Simulation summary

| crystal | symmetry | system | expt. | functional | remark | average volume per atom [Å^3/atom] |
|---|---|---|---|---|---|---|
| TlAlW2O8 | P-3m1, No. 164 | - | - | r2SCAN | - | 17 |
| ordered Cd0.5Hg0.5Se | Imma, No. 74 | - | - | PBEsol | - | 23 |
| MgZrCuRh | P-42m, No. 111 | - | - | r2SCAN+rVV10 | - | 16 |
| AgSnSb | P3m1, No. 156 | - | - | vdW-DF2 | - | 30 |
| C4H7N3S2 | P21/c, No. 14 | - | - | SevenNet-0+D3(BJ) (machine-learned potential) | doubtful: it relaxed to a cell whose proportions differ from the given one's by over 8% | 10 |
| Al5P2As2Sb | C2, No. 5 | - | - | GFN1-xTB (tight binding) | - | 22 |
| Cu4Ag2Al9 | C2/m, No. 12 | uniaxially strained by +1.5% along [010] | - | CHGNet 0.3.0 (machine-learned potential) | - | 15 |
| BaMgAg2V2O8 | P-3, No. 147 | uniaxially strained by +0.8% along [0001] | - | r2SCAN | - | 14 |
| Cr3Zn | Cmmm | - | - | PBEsol | - | 12 |
| Mn2NiPdAl4 | Pmmm, No. 47 | +4.5% (001) biaxial strain | - | PBEsol | - | 13 |
| CoPd2PtTe6 | R-3, No. 148 | at a pressure of 1 GPa | - | HSE12s | - | 23 |
| NiPtBi3 | P21/m, No. 11 | uniaxially strained by +0.75% along [001] | - | PET-OMAD-S (machine-learned potential) | - | 23 |
| Ti2Co4GeAl | P4/mmm, No. 123 | - | - | MACE-MPA-0 (machine-learned potential) | - | 12 |
| NiFeSb2O8 | Cmmm, No. 65 | - | - | r2SCAN | - | 11 |
| L21 NbCo2Al | - | - | - | HSE06 | - | 13 |
| Sc4CoPd2Zn | R-3m, No. 166 | - | - | PBEsol | - | 17 |
| LiSn2Cl5 | P1, No. 1 | +3% (001) biaxial strain | - | PBEsol | - | 28 |
| Hf4FeCu3 | Pmmm | - | - | PBEsol | - | 16 |
| AuCu3 | I4/mmm, No. 139 | uniaxially strained by +3% along [001] | unstrained AuCu3 (Pm-3m): volume 13.08 Å³/atom (diffraction) | r2SCAN | - | 13 |
| kesterite Ag2ZnSiS4 | - | - | - | PBEsol | - | 20 |
| alpha-tungsten hexachloride | - | at a pressure of 4.5 GPa | WCl6 (R-3) at ambient pressure: volume 25.50 Å³/atom (diffraction) | vdW-DF-C09 | - | 20 |
| Pb2ZnReO6 | I4/m, No. 87 | - | - | r2SCAN | - | 13 |
| Ti2Mn2Ir2GaAl | P-4m2, No. 115 | - | - | PBEsol | - | 13 |
| ScMn2 | Fd-3m, No. 227 | - | - | PBEsol | - | 13 |
| C6H4BCl3N2S | C2/m, No. 12 | - | - | rVV10 | - | 14 |
| Ba3Ge4 | Immm, No. 71 | at a pressure of 4.5 GPa | Ba3Ge4 (Cmmm) at ambient pressure: volume 31.12 Å³/atom (diffraction) | PET-OMAD-S (machine-learned potential) | - | 27 |
| LuAlH6 | R-3m, No. 166 | at a pressure of 2 GPa | - | PBEsol | - | 8 |
| AuCoO2 | P63/mmc | - | - | r2SCAN+rVV10 | - | 11 |
| ordered Si1.5Sn0.5C | P3m1, No. 156 | at a pressure of 8 GPa | - | r2SCAN+SOC | - | 14 |
| SnPt4S10 | C2/m | at 6 GPa | - | r2SCAN+D3(BJ) | - | 17 |
| BaLaTi2N5 | P4/mmm | - | - | PBEsol | - | 14 |
| PuAl3 | Pm-3m, No. 221 | +1.5% (001) biaxial strain | - | rVV10 | - | 20 |